Zr₆CrSb₂ [P6̄2m, hexagonal]
functional: hybrid DFT (HSE06)
volume: 21.3 Å³/atom

Nb₂Mo₂CN₃ [P3m1, trigonal], uniaxially strained by -1.2% along [0001]
functional: DFT (r2SCAN)
volume: 10.6 Å³/atom

UCu₂Si₂ [I4/mmm, tetragonal]
functional: optB88-vdW
volume: 15.9 Å³/atom
observed: volume 15.75 Å³/atom (diffraction)

KLiSn₄Cl₁₀ [I422, tetragonal]
functional: DFT-PBEsol
volume: 25.2 Å³/atom

Sc₄In₃N₇ [I4/mmm, tetragonal], -1% isotropic strain within the (001) plane
functional: PET-MAD-S 1.6 (machine-learned potential)
volume: 11.7 Å³/atom

NbFe2 [Fd-3m]
functional: DFT-PBEsol
volume: 12.4 Å³/atom

Lu₂NiO₄ [Fmmm, orthorhombic]
functional: PET-OMat-S (machine-learned potential)
volume: 11.7 Å³/atom

KCO₂H [Cmcm, orthorhombic], -2% isotropic strain within the (100) plane
functional: optPBE-vdW
volume: 13.7 Å³/atom

Cd2SnS3 [P-3m1]
functional: DFT (LDA)
volume: 20.3 Å³/atom

Ca₂Ir₄InGe₃ [P4̄m2, tetragonal], uniaxially strained by -2.4% along [001]
functional: HISS
volume: 18.4 Å³/atom

TiNb₂ [Cmcm, orthorhombic], -1% isotropic strain within the (100) plane
functional: DFT-PBEsol
volume: 17.0 Å³/atom

C₄H₁₀N₂O₂ [Pnma, orthorhombic]
functional: SevenNet-l3i5+D3(BJ) (machine-learned potential)
volume: 9.6 Å³/atom
observed: volume 10.03 Å³/atom (293 K, diffraction)

HfRh [Pmma, orthorhombic]
functional: DFT (r2SCAN)
volume: 17.2 Å³/atom
observed: HfRh (Pm-3m): volume 16.80 Å³/atom (diffraction)

C₅H₃BrN₂O₂ [P1, triclinic], at 4 GPa
functional: HSE06+D3
volume: 10.1 Å³/atom

Ca₂ZrO₄ [I4/mmm, tetragonal]
functional: DFT (r2SCAN)
volume: 14.4 Å³/atom

Al₄Zr₂C₅ [R3̄m, rhombohedral]
functional: DFT-PBEsol
volume: 11.9 Å³/atom
observed: Al4Zr2C5 (R3m): volume 11.86 Å³/atom (diffraction)